{"compound": "MgO(100) on ZnSe(110)", "method": "r2SCAN+rVV10 with HSE06 band edges", "VBO (MgO − ZnSe) [eV]": -0.100, "CBO (MgO − ZnSe) [eV]": 4.25}
{"compound": "Ta4N5(001) on TiC(100)", "method": "r2SCAN+rVV10", "work of separation [J/m²]": 4.29, "shortest film–substrate distance [Å]": 2.10, "work function difference (Ta4N5 minus TiC) [eV]": -1.79}
{"compound": "Pt(111) on KBr(001) (rock salt structure)", "method": "r2SCAN+rVV10 with HSE06 band edges", "Schottky barrier to the conduction band [eV]": 3.03}
{"compound": "CaSi on ZnS(001)", "method": "r2SCAN with HSE06 band edges", "remark": "this method failed a lab check: a barrier's change between two contacts on one III–V crystal; this method failed a lab check: a barrier's change between two nitrides or other such compounds on Si or Ge", "Schottky barrier to the conduction band [eV]": 0.756, "Schottky barrier to the valence band [eV]": 2.60}
{"compound": "YGa2(0001) on Ge2As2Te5(0001), fit 2", "method": "r2SCAN+rVV10", "shortest film–substrate distance [Å]": 3.09, "interface dipole potential step ΔV [eV]": -0.335}
{"compound": "Fe3CoB4", "space_group": "Pm", "method": "DFT-r2SCAN", "modulus of rigidity (G) [GPa]": 159, "Young's modulus of elasticity [GPa]": 391}
{"compound": "P-3m1 SrZn2P2(0001) on P6322 BaAl2O4(10-10), fit 2", "method": "r2SCAN+rVV10", "work of separation [J/m²]": 1.22, "shortest film–substrate distance [Å]": 1.98, "interface dipole potential step ΔV [eV]": -0.327}
{"compound": "rock-salt ZrN", "method": "DFT-r2SCAN", "average volume per atom [Å³ per atom]": 12, "observed": "volume = 11.99 Å³/atom (diffraction)"}
{"compound": "AlP(110) on Bi2O2Te(101)", "method": "r2SCAN+rVV10 with HSE06 band edges", "VBO (AlP − Bi2O2Te) [eV]": -0.652, "CBO (AlP − Bi2O2Te) [eV]": 1.41}
{"compound": "HfSe2(0001) on SiS2(110), fit 2", "method": "r2SCAN+rVV10 with HSE06 band edges", "VBO (HfSe2 − SiS2) [eV]": 0.975, "CBO (HfSe2 − SiS2) [eV]": -1.90}
{"compound": "Pt(111) on Cu(111), fit 2", "method": "r2SCAN+rVV10", "work of separation [J/m²]": 4.09, "shortest film–substrate distance [Å]": 2.42, "work function difference (Pt minus Cu) [eV]": 0.853}
{"compound": "Y3Ge5 on Ge(110)", "method": "r2SCAN with HSE06 band edges", "Schottky barrier to the conduction band [eV]": 0.693, "Schottky barrier to the valence band [eV]": -0.0399}
{"compound": "SnSe2(0001) on TiO2(110) (P4_2/mnm)", "method": "r2SCAN+rVV10", "work of separation [J/m²]": 0.279, "shortest film–substrate distance [Å]": 3.03, "interface dipole potential step ΔV [eV]": 0.148}
{"compound": "trirutile Ta2VO6", "method": "DFT-r2SCAN", "formation energy from the elements [eV per atom]": -3.0}
{"compound": "Ti3V2Ge3", "space_group": "P6_3/mcm", "method": "DFT-r2SCAN", "calculated E_gap [eV]": 0.0}
{"compound": "PtCoO2(11-20) on Si2N2O(010), fit 2", "method": "r2SCAN+rVV10", "remark": "this method failed a lab check: work of separation", "work of separation [J/m²]": 2.11}
{"compound": "Al0.125Ga0.875Sb/In0.875Al0.0625Ga0.0625As on Al0.125Ga0.875Sb(001)", "method": "HSE06 + SOC", "CBO (In0.875Al0.0625Ga0.0625As − Al0.125Ga0.875Sb) [eV]": -0.895, "VBO (Al0.125Ga0.875Sb − In0.875Al0.0625Ga0.0625As) [eV]": 0.505, "calculated band gap Eg of Al0.125Ga0.875Sb [eV]": 0.715, "calculated band gap Eg of In0.875Al0.0625Ga0.0625As [eV]": 0.325}
{"compound": "Pd(111)/Cu2HgSiS4(010) interface", "method": "r2SCAN+rVV10 with HSE06 band edges", "remark": "this method failed a lab check: a barrier's change between two metals on one substrate", "Schottky barrier to the conduction band [eV]": 0.703, "Schottky barrier to the valence band [eV]": 0.937}
{"compound": "Cu3NbSe4(100) on BiOCl(001)", "method": "r2SCAN+rVV10 with HSE06 band edges", "VBO (Cu3NbSe4 − BiOCl) [eV]": 2.80, "CBO (Cu3NbSe4 − BiOCl) [eV]": 1.58}
{"compound": "CaZn2As2(0001) on hexagonal BN(0001)", "method": "r2SCAN+rVV10 with HSE06 band edges", "VBO (CaZn2As2 − BN) [eV]": 2.49, "CBO (CaZn2As2 − BN) [eV]": -1.81}
{"compound": "ScSi on InGaP2(001)", "method": "DFT-r2SCAN", "specific interfacial energy [J/m²]": -0.0679}
{"compound": "Rb2Se3(010) on Si(110), fit 4", "method": "r2SCAN+rVV10", "work of separation [J/m²]": 0.979, "shortest film–substrate distance [Å]": 2.37, "interface dipole potential step ΔV [eV]": -2.44}
{"compound": "Re(0001)/Mo-terminated MoC(0001)", "method": "r2SCAN+rVV10", "work of separation [J/m²]": 5.39, "work of adhesion (lesser of the work of separation and twice the metal surface energy) [J/m²]": 5.39, "Young's contact angle [deg]": 47.2, "interfacial distance [Å]": 2.31}
{"compound": "Ia-3 Mg3P2(110) on Fd-3m Mg2GeO4(110)", "method": "r2SCAN+rVV10 with HSE06 band edges", "VBO (Mg3P2 − Mg2GeO4) [eV]": 3.09, "CBO (Mg3P2 − Mg2GeO4) [eV]": 0.0709}
{"compound": "ZrSi(010) on Ag3Sn(001)", "method": "r2SCAN+rVV10", "work of separation [J/m²]": 1.71, "shortest film–substrate distance [Å]": 2.37, "work function difference (ZrSi minus Ag3Sn) [eV]": 0.178}
{"compound": "PbO/MoSe2 bilayer", "method": "r2SCAN+rVV10 with HSE06 band edges", "CBO (PbO − MoSe2) [eV]": 1.85}
{"compound": "AgNbO3/NaNbO3 heterojunction, (001) orientation, at the in-plane lattice constant of KSbO3", "method": "a dielectric-dependent hybrid + SOC", "VBO (AgNbO3 − NaNbO3) [eV]": 0.686, "calculated band gap Eg of AgNbO3 [eV]": 2.27, "calculated band gap Eg of NaNbO3 [eV]": 3.24}
{"compound": "Ba2HfS4(001) on MgSe(100)", "method": "r2SCAN+rVV10 with HSE06 band edges", "VBO (Ba2HfS4 − MgSe) [eV]": -0.323, "CBO (Ba2HfS4 − MgSe) [eV]": -1.24}
{"compound": "RbH(100) on Si(110), fit 2", "method": "r2SCAN+rVV10 with HSE06 band edges", "VBO (RbH − Si) [eV]": 0.00128, "CBO (RbH − Si) [eV]": 2.79}
{"compound": "WSi2N4/SbI3 bilayer", "method": "HSE06 with r2SCAN's spin-orbit shift", "calculated band gap Eg of SbI3 [eV]": 2.42, "calculated band gap Eg of WSi2N4 [eV]": 2.73}
{"compound": "I-4 ZnGa2S4(100) on I-42d CuInS2(103)", "method": "r2SCAN+rVV10 with HSE06 band edges", "VBO (ZnGa2S4 − CuInS2) [eV]": -0.896, "CBO (ZnGa2S4 − CuInS2) [eV]": 1.49}
{"compound": "TaSe3(10-1) on t-HfO2(101)", "method": "r2SCAN+rVV10", "shortest film–substrate distance [Å]": 3.15, "interface dipole potential step ΔV [eV]": -0.460}